Computed values

With GGA-PBEsol, we obtain for KF (Fm-3m) a cell volume per atom of 19 Å³/atom. In the lab, KF (Fm-3m) shows a volume of 19.11 Å³/atom (diffraction).
Calculations on Rb2CaH2Cl2 (P4/mmm) with DFT-LDA yield a cell volume per atom of 25 Å³/atom.
Calculations on wurtzite indium phosphide (+2.4% uniaxial strain along [0001]) with GGA-PBEsol yield a cell volume per atom of 26 Å³/atom. Measurements on unstrained InP (F-43m) find a volume of 25.27 Å³/atom (diffraction).
With PBE+D3(BJ), we obtain for HfPtSe4 (P2/m) (-1.6% biaxial strain in the (100) plane) a cell volume per atom of 22 Å³/atom.
Calculations on ordered GeHf0.5Ti0.5O3 (Fm-3m) with DFT-LDA yield a cell volume per atom of 12 Å³/atom.
With GGA-PBEsol, we obtain for TaOTe (Pmn21) a cell volume per atom of 18 Å³/atom.
With GGA-PBEsol, we obtain for ordered Cd0.75Mg0.25Se (P-43m) a cell volume per atom of 28 Å³/atom.
With non-SCC DFTB (tight binding), we obtain for cubic diamond (carbon) (+3% uniaxial strain along [001]) a cell volume per atom of 6 Å³/atom. Experiment gives unstrained C (Fd-3m) a volume of 5.67 Å³/atom (293 K, diffraction).
With optB88-vdW, we obtain for SnSi2O6 (C2) (+1.5% biaxial strain in the (001) plane) a cell volume per atom of 14 Å³/atom.
Calculations on AgAl (Pm) (+3% biaxial strain in the (001) plane) with PET-OMAD-S (machine-learned potential) yield a cell volume per atom of 17 Å³/atom. When unstrained AgAl (R-3m) is measured, the volume is 17.18 Å³/atom (diffraction).
Calculations on FeB-type titanium monosilicide with MACE-MPA-0 (machine-learned potential) yield a cell volume per atom of 15 Å³/atom.
With PET-OMat-S (machine-learned potential), we obtain for GaInAsBi (P3m1) (+2% biaxial strain in the (11-20) plane) a cell volume per atom of 33 Å³/atom.
Calculations on ordered Cd0.875Zn0.125Te (P3m1) with PET-OMat-S (machine-learned potential) yield a cell volume per atom of 36 Å³/atom.
With PBE+D3(BJ), we obtain for tantalum diselenide (Pa-3) a cell volume per atom of 21 Å³/atom. As measured, TaSe2 (P63/mmc) has a volume of 21.58 Å³/atom (diffraction).
Calculations on AlB3N2Sb2 (Pmm2) with rev-vdW-DF2 yield a cell volume per atom of 15 Å³/atom.
With GGA-PBEsol, we obtain for SnSi11 (Cm) (+1.5% biaxial strain in the (001) plane) a cell volume per atom of 21 Å³/atom.
Calculations on BiSbSeTe2 (R3m) with PBE+D3(BJ) yield a cell volume per atom of 31 Å³/atom.
With EAM (force field), we obtain for Mg3Al4 (C2/m) (-1% biaxial strain in the (001) plane) (remark: doubtful: it relaxed to a cell whose proportions differ from the given one's by over 8%) a cell volume per atom of 19 Å³/atom.
With PET-MAD-S 1.6 (machine-learned potential), we obtain for rammelsbergite (nickel diarsenide) (Pnnm) (+1.6% biaxial strain in the (001) plane) a cell volume per atom of 17 Å³/atom. In the lab, unstrained NiAs2 (Pnnm) shows a volume of 16.29 Å³/atom (diffraction).
Calculations on Na2FeS2O8 (C2/c) with PBE+U yield a cell volume per atom of 13 Å³/atom.
Calculations on C15 Au2Bi with GGA-PBE yield a cell volume per atom of 22 Å³/atom. In experiments on Au2Bi (Fd-3m), the volume is 20.87 Å³/atom (diffraction).
With GFN1-xTB (tight binding), we obtain for ordered In0.5Ga0.5P (P3m1) a cell volume per atom of 24 Å³/atom.
Calculations on 2H-WTe2 (P63/mmc) with rVV10 yield a cell volume per atom of 27 Å³/atom.
Calculations on WMoAl10 (P312) (at 16 GPa) with PET-OMat-S (machine-learned potential) yield a cell volume per atom of 14 Å³/atom.